PET-OMat-S (machine-learned potential) gives Cd3SeTe2 [P3m1] a formation energy from the elements of -0.50 eV atom⁻¹.
SevenNet-l3i5 (machine-learned potential) gives 413 MAX phase Ti4AlN3 a formation energy from the elements of -1.53 eV atom⁻¹.
MACE-MPA-0+D3(BJ) (machine-learned potential) predicts that rhombohedral GdGaAl2O6 [#146] has a formation energy from the elements of -2.98 eV atom⁻¹.
PBE+D3(BJ) gives monoclinic Cu2Tl2SSe3 [#5] (remark: doubtful: it includes the strain energy of another functional's geometry) a formation energy from the elements of -0.18 eV atom⁻¹.
r²SCAN predicts that W3MoO12 [I4mm] (remark: doubtful: it includes the strain energy of another functional's geometry) has a formation energy from the elements of -2.24 eV atom⁻¹.
MACE-MPA-0+D3(BJ) (machine-learned potential) gives orthorhombic NaH2OCl [#63] a formation energy from the elements of -1.55 eV atom⁻¹.
PBEsol predicts that ZrVSiN [R3m] (remark: doubtful: it includes the strain energy of another functional's geometry) has a formation energy from the elements of -0.94 eV atom⁻¹.
PBE predicts that zinc-blende WC has a formation energy from the elements of 0.47 eV atom⁻¹. Measurements on WC (P-6m2) find a formation enthalpy of -38 kJ/mol (298 K).
PBEsol predicts that GaAlAs2 [P3m1] (P3m1 order with 33% unlike pairs) has a formation energy from the elements of -0.36 eV atom⁻¹.
r²SCAN gives orthorhombic BaPbZr2O6 [#25] (remark: doubtful: it includes the strain energy of another functional's geometry) a formation energy from the elements of -3.19 eV atom⁻¹.
PBE predicts that orthorhombic In2AlN2Sb [#44] (remark: doubtful: it includes the strain energy of another functional's geometry) has a formation energy from the elements of 0.02 eV atom⁻¹.
PBE gives hexagonal Cu2PBr [#187] (remark: doubtful: it includes the strain energy of another functional's geometry) a formation energy from the elements of 0.13 eV atom⁻¹.
PET-MAD-S 1.6 (machine-learned potential) gives YAl2InN4 [Cmmm] a formation energy from the elements of -0.86 eV atom⁻¹.
RPBE gives trigonal ReRu [#156] (remark: doubtful: it includes the strain energy of another functional's geometry) a formation energy from the elements of -0.04 eV atom⁻¹.
optB88-vdW predicts that trigonal Al2PBi [#156] (remark: doubtful: it includes the strain energy of another functional's geometry) has a formation energy from the elements of -0.25 eV atom⁻¹.
MACE-MPA-0 (machine-learned potential) predicts that tetragonal ScNbO4 [#115] has a formation energy from the elements of -3.04 eV atom⁻¹.
PBEsol gives monoclinic In5Ga3P3Sb5 [#6] a formation energy from the elements of -0.09 eV atom⁻¹.
PBE gives TaIrCo2 [P4/mmm] a formation energy from the elements of -0.39 eV atom⁻¹.
LDA gives infinite-layer SrCuO2 a formation energy from the elements of -2.01 eV atom⁻¹.
PET-OMat-S (machine-learned potential) gives HgZnSTe [R3m] a formation energy from the elements of -0.31 eV atom⁻¹.
WC gives rhombohedral YInO3 [#155] (remark: doubtful: it includes the strain energy of another functional's geometry) a formation energy from the elements of -2.60 eV atom⁻¹.
LAK predicts that tetragonal ordered GaP0.8As0.2 [#119] has a formation energy from the elements of -0.56 eV atom⁻¹.
MACE-MPA-0+D3(BJ) (machine-learned potential) gives rhombohedral ordered Mg0.5Zn0.5Se [#160] a formation energy from the elements of -0.96 eV atom⁻¹.
rVV10 predicts that tetragonal HgGaSe2 [#121] (remark: doubtful: it includes the strain energy of another functional's geometry) has a formation energy from the elements of -0.21 eV atom⁻¹.
PBEsol gives trigonal TiMoC [#156] a formation energy from the elements of -0.51 eV atom⁻¹.
PBE+U gives tetragonal LiBiCrO4 [#95] a formation energy from the elements of -1.85 eV atom⁻¹.
MACE-MPA-0 (machine-learned potential) gives trigonal HfTa2N3 [#164] a formation energy from the elements of -1.24 eV atom⁻¹.
SevenNet-l3i5 (machine-learned potential) gives tetragonal LaB12Si [#123] a formation energy from the elements of -0.05 eV atom⁻¹.
PBEsol gives L11 CoPt a formation energy from the elements of -0.02 eV atom⁻¹. Experimentally, CoPt (P4/mmm) has a formation enthalpy of -25 kJ/mol (thermochemical compilation).
MACE-MPA-0 (machine-learned potential) predicts that trigonal Zr2NbC3 [#164] has a formation energy from the elements of -0.79 eV atom⁻¹.
PBE gives Pb3ZrTi2O9 [P4/mmm] (remark: doubtful: it includes the strain energy of another functional's geometry) a formation energy from the elements of -2.28 eV atom⁻¹.
PBE predicts that trigonal ordered W0.75Mo0.25B2 [#156] has a formation energy from the elements of -0.37 eV atom⁻¹.